First-principles data

[PBE+D3(BJ)] SnReSe4 in #164: energy of formation = -0.1 eV/atom
[PBE] BaCaCu2O4 in #38, at p = 8 GPa: volume = 14 Å³/atom
[PBEsol] BiAuNAs in R3m, at 3 GPa: volume = 21 Å³/atom
[PBE] ordered Sr0.75Ca0.25Se in #65, -0.8% biaxial strain parallel to (001) (remark: without LO-TO splitting): top optical phonon = 194 cm-1
[PBEsol] InAl2As3 in #156, under uniaxial strain of +2.4% in the [0001] direction, other dimensions fixed: lowest optical phonon at the zone centre (negative if imaginary) = 48.93 cm⁻¹
[HSE06@PBE] HfGeSiO6 in #3: computed smallest direct gap = 6.405 eV
[LDA] B20 manganese monosilicide in #198, ε_[111] = -0.8%, uniaxial: lattice constant a = 4.428 Å, density = 6.353 g/cm³, mean distance to the nearest neighbour = 2.241 Å, shortest distance from Mn to its first shell of neighbours = 2.231 Å, longest distance from Mn to its first shell of neighbours = 2.729 Å, mean transverse strain = 0.168 %; vs measured: unstrained MnSi (FeSi type (B20), P213): a = 4.55 Å; unstrained MnSi (cubic, P213): density = 5.9 g/cm³
[PBE+D4] wurtzite aluminum antimonide, +2.4% biaxial strain parallel to (0001): volume = 30 Å³/atom; vs measured: unstrained AlSb (F-43m): volume = 28.86 Å³/atom (diffraction)
[PET-OMat-S (machine-learned potential)] Ni3Cu3In2 in R-3m: volume = 14 Å³/atom
[HSE06@PBE] LaYO3 in P3m1, +2.4% biaxial strain in the (0001) plane, other dimensions held: computed smallest direct gap = 6.052 eV
[r²SCAN] VNbN2 in P63/mmc (remark: doubtful: it includes the strain energy of another functional's geometry): energy of formation = -1.2 eV/atom
[PBE] lead(II) chloride in #225: shear modulus (Hill average) = 11.12 GPa, Young's modulus (Hill average) = 30.36 GPa, elastic constant C11 = 66.52 GPa, elastic constant C12 = 22.92 GPa, elastic constant C44 = 6.84 GPa; vs measured: PbCl2 (orthorhombic, Pnma): shear modulus = 10.24 GPa (single crystal, 298 K, isotropic Hill average from single-crystal elastic constants, Brillouin scattering)
[PBEsol] La2NiZnO6 in #148, ε_[0001] = +3%, uniaxial: volume = 11 Å³/atom
[optB88-vdW] tungsten disulphide in #194, +1.2% biaxial strain parallel to (0001): energy relative to the unstrained cell = 4.719 meV/atom, mean in-plane stress, positive in tension = 3.351 GPa
[PBEsol] Pb2TiFeO6 in #123: energy of formation = -1.8 eV/atom
[PET-MAD-S 1.6 (machine-learned potential)] GaAlN2 in R-3m, at 12 GPa: volume = 8 Å³/atom
[SCAN] magnesium selenide in #186: mean electron mass = 0.21 m_e
[GLLB-SC] RbKS3 in #36, ε_[001] = -1.5%, uniaxial: computed smallest direct gap = 2.909 eV
[PBEsol] B3Al2P3As2 in #44: bulk modulus = 116 GPa
[PBEsol] LiMnOS in R3m, at 8 GPa: net moment = 0.5 μB/atom
[PBE+D3(BJ)] ordered GaSe0.25S0.75 in #156, +1.6% biaxial strain parallel to (0001): hole mass (harmonic mean over directions) = 0.307 m_e, energy relative to the unstrained cell = 4.018 meV/atom, mean in-plane stress, positive in tension = 1.900 GPa
[LDA] Cu2O in Pn-3m: computed band gap = 0.6 eV; vs measured: band gap = 2.17 eV (cuprite)
[LDA] ordered Hf0.5Zr0.5N in #12, ε_[010] = -3.6%, uniaxial: density of states within about 0.2 eV of the Fermi level = 0.296 states/eV per atom
[PBE+D3(BJ)] MgSn5O6 in #99, +2.4% biaxial strain parallel to (001): hole mass (harmonic mean over directions) = 1.715 m_e, mean in-plane stress, positive in tension = 3.677 GPa